Computed values

Task: estimate the r²SCAN result for the (110) surface of AgSbO3 (Fd-3m).
Answer: VBM depth below vacuum 5.6 eV

Q: What does r²SCAN give for a (001)-oriented surface of Cs2Mo2O7 (P-1)?
A: The VBM depth below vacuum is 7.2 eV.

Q: What does r²SCAN+rVV10 give for the (010) surface of Rb2Cu2ZrTe4 (C222)?
A: The VBM depth below vacuum is 2.2 eV.

Task: estimate the r²SCAN result for a (110)-oriented surface of Ba2MgO3 (Immm).
Answer: VBM depth below vacuum 3.5 eV

Task: estimate the r²SCAN+rVV10 result for a (01-12)-oriented surface of Ba3UO6 (R-3).
Answer: VBM depth below vacuum 4.0 eV

Task: estimate the r²SCAN result for a (100)-oriented surface of CaTeF6 (Fm-3m).
Answer: VBM depth below vacuum 7.5 eV

Q: What does r²SCAN give for a (110)-oriented surface of NaBaAlWO6 (F-43m)?
A: The VBM depth below vacuum is 6.3 eV.

Task: estimate the r²SCAN result for a (10-1)-oriented surface of Li3SrCaPN4 (P2_1).
Answer: VBM depth below vacuum 2.0 eV

Task: estimate the r²SCAN result for a (001)-oriented surface of La2Hf2O5S2 (I4/mmm).
Answer: VBM depth below vacuum 6.5 eV

Task: estimate the PBEsol result for the (110) surface of Mg2TiO4 (P4122).
Answer: VBM depth below vacuum 6.0 eV

Task: estimate the r²SCAN result for the (210) surface of BaFeO4 (Pnma).
Answer: VBM depth below vacuum 6.5 eV

Q: What does r²SCAN+rVV10 give for a (100)-oriented surface of CaSnSe2 (I4_1/amd)?
A: The VBM depth below vacuum is 4.3 eV.

Task: estimate the r²SCAN result for a (100)-oriented surface of Pb2AlNbO6 (Fm-3m).
Answer: VBM depth below vacuum 5.5 eV

Q: What does r²SCAN give for a (510)-oriented surface of CuMg4O5 (Pnnm)?
A: The VBM depth below vacuum is 4.2 eV.

Task: estimate the r²SCAN result for a (0001)-oriented surface of CaThGe3O9 (R-3).
Answer: VBM depth below vacuum 3.9 eV

Q: What does r²SCAN+rVV10 give for a (001)-oriented surface of Th2O3Te (P4/nmm)?
A: The VBM depth below vacuum is 6.0 eV.

Task: estimate the r²SCAN+rVV10 result for the (11-1) surface of Cs3InS3 (C2/m).
Answer: VBM depth below vacuum 3.9 eV

Task: estimate the r²SCAN result for a (0001)-oriented surface of BaTa2MoO6 (P-62m).
Answer: VBM depth below vacuum 1.6 eV

Q: What does r²SCAN give for a (114)-oriented surface of HfZrO4 (I4_1/a)?
A: The VBM depth below vacuum is 7.2 eV.

Q: What does r²SCAN give for a (001)-oriented surface of CrO(PO4) (P4/n)?
A: The VBM depth below vacuum is 7.7 eV.

Task: estimate the r²SCAN result for a (110)-oriented surface of KTiO(OH)3 (P2_13).
Answer: VBM depth below vacuum 6.2 eV

Task: estimate the r²SCAN+rVV10 result for the (0001) surface of LiAlC (R-3m).
Answer: VBM depth below vacuum 2.6 eV

Q: What does r²SCAN give for a (0001)-oriented surface of 1T-ZrS2 (P-3m1)?
A: The VBM depth below vacuum is 6.8 eV.
As measured, ZrS2 (P-3m1) has an ionisation energy of 6.9 eV (single crystal, (001) face, photoemission threshold).

Q: What does r²SCAN give for a (001)-oriented surface of Co4Sc3Cr2V3O16 (P2_1)?
A: The VBM depth below vacuum is 3.8 eV.